Simulation summary

Crystal	Space group	System	Method	Result	measured
GdBS$_{3}$	Pna2$_{1}$, orthorhombic	-	PBE+U	unit cell dimension a 7.304 angstrom; unit cell dimension b 6.159 angstrom; lattice parameter c 8.810 angstrom	-
Co$_{3}$NiSi$_{8}$	Cmmm, orthorhombic	-2% [010] uniaxial strain	DFT-PBEsol	unit cell dimension a 7.575 angstrom; unit cell dimension b 10.44 angstrom; lattice parameter c 3.792 angstrom; mass per unit volume 5.096 g cm⁻³; mean NN distance 2.290 angstrom; shortest Co nearest-neighbour distance 2.284 angstrom	-
Ta$_{2}$CrC$_{3}$	Immm, orthorhombic	ε$_{biax}$ = -1% in the (001) plane	DFT-PBEsol	unit cell dimension a 3.066 angstrom; unit cell dimension b 4.327 angstrom; lattice parameter c 9.225 angstrom; mass per unit volume 12.21 g cm⁻³; mean NN distance 2.142 angstrom; shortest Ta nearest-neighbour distance 2.150 angstrom	-
CuGaSi	P4/nmm, tetragonal	ε$_{biax}$ = -4.5% in the (001) plane	DFT-PBE	unit cell dimension a 4.030 angstrom; lattice parameter c 5.886 angstrom; mass per unit volume 5.604 g cm⁻³; mean NN distance 2.471 angstrom; shortest Si nearest-neighbour distance 2.419 angstrom; distance from silicon to the furthest atom in its first coordination sphere 2.577 angstrom	-
CdHgZn$_{2}$S$_{4}$	P3m1, trigonal	ε$_{biax}$ = +1% in the (0001) plane	DFT (r2SCAN)	unit cell dimension a 4.009 angstrom; lattice parameter c 26.24 angstrom; mass per unit volume 5.199 g cm⁻³; mean NN distance 2.405 angstrom; shortest Cd nearest-neighbour distance 2.513 angstrom; distance from cadmium to the furthest atom in its first coordination sphere 2.540 angstrom	-
YCrB$_{3}$C	Pbam, orthorhombic	-	DFT-PBE	unit cell dimension a 5.779 angstrom; unit cell dimension b 11.06 angstrom; lattice parameter c 3.501 angstrom	-
SnSiGe$_{2}$	R3m, rhombohedral	+2.4% [0001] uniaxial strain	DFT-PBEsol	unit cell dimension a 4.099 angstrom; lattice parameter c 41.52 angstrom; mass per unit volume 4.816 g cm⁻³; mean NN distance 2.496 angstrom; shortest Sn nearest-neighbour distance 2.587 angstrom; distance from tin to the furthest atom in its first coordination sphere 2.691 angstrom	-
Al$_{3}$GaSb$_{2}$As$_{2}$	Cmm2, orthorhombic	ε$_{biax}$ = +3.6% in the (001) plane	DFT-PBEsol	unit cell dimension a 8.664 angstrom; unit cell dimension b 8.666 angstrom; lattice parameter c 5.706 angstrom; mass per unit volume 4.218 g cm⁻³; mean NN distance 2.561 angstrom; shortest Sb nearest-neighbour distance 2.643 angstrom	-
SnSi$_{4}$	R3m, rhombohedral	ε$_{biax}$ = +2.4% in the (0001) plane	DFT-PBEsol	unit cell dimension a 4.088 angstrom; lattice parameter c 48.63 angstrom; mass per unit volume 3.271 g cm⁻³; mean NN distance 2.409 angstrom; shortest Sn nearest-neighbour distance 2.542 angstrom; distance from tin to the furthest atom in its first coordination sphere 2.598 angstrom	-
MnSe	R$\bar{3}$m, rhombohedral	ε$_{biax}$ = -1% in the (0001) plane	DFT-PBE	unit cell dimension a 3.782 angstrom; lattice parameter c 9.393 angstrom; mass per unit volume 5.733 g cm⁻³; mean NN distance 2.687 angstrom; shortest Mn nearest-neighbour distance 2.687 angstrom; distance from manganese to the furthest atom in its first coordination sphere 2.687 angstrom	unstrained MnSe (Fm-3m): density 5.55 g/cm³ (288 K)
Ta$_{2}$Nb$_{3}$CN$_{4}$	I4/mmm, tetragonal	-	DFT-PBEsol	unit cell dimension a 3.098 angstrom; lattice parameter c 22.15 angstrom; mass per unit volume 11.07 g cm⁻³; mean NN distance 2.166 angstrom	-
Eu$_{3}$Ru$_{3}$GaAl$_{8}$	P4/mmm, tetragonal	-	PBE+U	unit cell dimension a 6.576 angstrom; lattice parameter c 6.554 angstrom	-
IrCo	R$\bar{3}$m, rhombohedral	-	DFT-PBEsol	unit cell dimension a 2.635 angstrom; lattice parameter c 12.42 angstrom; mass per unit volume 16.76 g cm⁻³; mean NN distance 2.568 angstrom	-
Hf2Zr2S3Se5	P3m1	+1% biaxial strain in the (0001) plane	PBE+D3(BJ)	unit cell dimension a 3.721 angstrom; lattice parameter c 23.68 angstrom; mass per unit volume 6.026 g cm⁻³; mean NN distance 2.618 angstrom; shortest S nearest-neighbour distance 2.548 angstrom; distance from sulfur to the furthest atom in its first coordination sphere 2.559 angstrom	-
Ta$_{2}$WMoSe$_{8}$	P3m1, trigonal	-0.75% [11$\bar{2}$0] uniaxial strain	PBE+D3(BJ)	unit cell dimension a 3.350 angstrom; lattice parameter c 25.37 angstrom; mass per unit volume 8.619 g cm⁻³; mean NN distance 2.558 angstrom; shortest Mo nearest-neighbour distance 2.536 angstrom; distance from molybdenum to the furthest atom in its first coordination sphere 2.543 angstrom	-
Zn$_{4}$Se$_{3}$Te	Cm, monoclinic	-	DFT-PBEsol	unit cell dimension a 15.08 angstrom; unit cell dimension b 4.063 angstrom; lattice parameter c 7.023 angstrom; mass per unit volume 5.460 g cm⁻³; mean NN distance 2.467 angstrom; lattice angle β of the conventional cell 117.8 deg	-
Rb$_{6}$FeO$_{4}$	P6$_{3}$mc, hexagonal	-	PBE+U	unit cell dimension a 9.888 angstrom; lattice parameter c 6.760 angstrom	-
Sn$_{5}$Ge	F222, orthorhombic	ε$_{biax}$ = -2% in the (001) plane	DFT-PBEsol	unit cell dimension a 3.052 angstrom; unit cell dimension b 7.898 angstrom; lattice parameter c 24.73 angstrom; mass per unit volume 7.422 g cm⁻³; mean NN distance 2.915 angstrom; shortest Ge nearest-neighbour distance 2.824 angstrom	-
TaW$_{6}$Mo	P2/m, monoclinic	ε$_{biax}$ = +2% in the (001) plane	DFT-PBEsol	unit cell dimension a 2.797 angstrom; unit cell dimension b 4.566 angstrom; lattice parameter c 10.21 angstrom; mass per unit volume 17.63 g cm⁻³; mean NN distance 2.692 angstrom; shortest Ta nearest-neighbour distance 2.740 angstrom	-
Y2ScAlO6	Fm-3m	at 20 GPa	DFT-PBE	unit cell dimension a 7.481 angstrom; mass per unit volume 5.484 g cm⁻³; mean NN distance 1.979 angstrom; avg. NN distance at the Sc site (6 neighbors) 1.947 angstrom	-
GdPt$_{2}$Si	Pnma, orthorhombic	-	PBE+U	unit cell dimension a 7.422 angstrom; unit cell dimension b 6.976 angstrom; lattice parameter c 5.584 angstrom	-
ZrTiI$_{8}$	C2, monoclinic	-	PBE+D3(BJ)	unit cell dimension a 13.30 angstrom; unit cell dimension b 8.156 angstrom; lattice parameter c 6.939 angstrom; mass per unit volume 5.092 g cm⁻³; mean NN distance 2.717 angstrom; lattice angle β of the conventional cell 90.38 deg	-
TaPtS4	P2/m	-	PBE+D3(BJ)	unit cell dimension a 5.486 angstrom; unit cell dimension b 3.495 angstrom; lattice parameter c 5.973 angstrom; mass per unit volume 7.311 g cm⁻³; mean NN distance 2.425 angstrom; lattice angle β of the conventional cell 90.49 deg	-
CuZnSe$_{2}$	R3m, rhombohedral	-	DFT (r2SCAN)	unit cell dimension a 3.915 angstrom; lattice parameter c 19.36 angstrom; mass per unit volume 5.558 g cm⁻³; mean NN distance 2.396 angstrom	-
Hf$_{2}$Si$_{3}$C$_{4}$Ge	R3m, rhombohedral	ε$_{biax}$ = +3% in the (0001) plane	rev-vdW-DF2	unit cell dimension a 3.288 angstrom; lattice parameter c 45.79 angstrom; mass per unit volume 6.530 g cm⁻³; mean NN distance 2.020 angstrom; shortest Hf nearest-neighbour distance 2.076 angstrom; distance from hafnium to the furthest atom in its first coordination sphere 2.247 angstrom	-
In4GaN5	R3m	-	DFT-PBEsol	unit cell dimension a 3.459 angstrom; lattice parameter c 42.53 angstrom; mass per unit volume 6.773 g cm⁻³; mean NN distance 2.090 angstrom	-
AlTaSe4	P-6m2	-	PBE+D3(BJ)	unit cell dimension a 3.465 angstrom; lattice parameter c 24.00 angstrom; mass per unit volume 6.970 g cm⁻³; mean NN distance 2.574 angstrom; shortest Ta nearest-neighbour distance 2.602 angstrom; distance from tantalum to the furthest atom in its first coordination sphere 2.608 angstrom	-
RbZn4As3	P4/mmm	-	DFT-PBE	unit cell dimension a 4.216 angstrom; lattice parameter c 10.49 angstrom; mass per unit volume 5.093 g cm⁻³; mean NN distance 2.691 angstrom; shortest Zn nearest-neighbour distance 2.523 angstrom; distance from zinc to the furthest atom in its first coordination sphere 2.671 angstrom	a = 4.171, c = 10.355 Å (200 K, diffraction)
BaSrHfTiO$_{6}$	Pmmm, orthorhombic	+0.75% [001] uniaxial strain	DFT-PBE	unit cell dimension a 4.103 angstrom; unit cell dimension b 5.752 angstrom; lattice parameter c 5.810 angstrom; mass per unit volume 6.628 g cm⁻³; mean NN distance 2.184 angstrom; shortest Ti nearest-neighbour distance 1.987 angstrom	-
KLaTi$_{2}$O$_{6}$	Amm2, orthorhombic	-	DFT-PBEsol	unit cell dimension a 7.805 angstrom; unit cell dimension b 5.496 angstrom; lattice parameter c 5.497 angstrom; mass per unit volume 5.208 g cm⁻³; mean NN distance 2.086 angstrom; shortest Ti nearest-neighbour distance 1.903 angstrom	-
Hg$_{2}$BiBr	R$\bar{3}$m, rhombohedral	under 4 GPa	DFT-PBE	unit cell dimension a 4.192 angstrom; mass per unit volume 10.21 g cm⁻³; mean NN distance 3.022 angstrom; shortest Hg nearest-neighbour distance 3.001 angstrom; distance from mercury to the furthest atom in its first coordination sphere 3.085 angstrom; ΔV/V -10.35 %	-
PtNi3Ge4	Cmmm	at 6 GPa	DFT-PBEsol	unit cell dimension a 5.811 angstrom; unit cell dimension b 11.68 angstrom; lattice parameter c 3.040 angstrom; mass per unit volume 10.65 g cm⁻³; mean NN distance 2.543 angstrom; shortest Pt nearest-neighbour distance 2.649 angstrom	-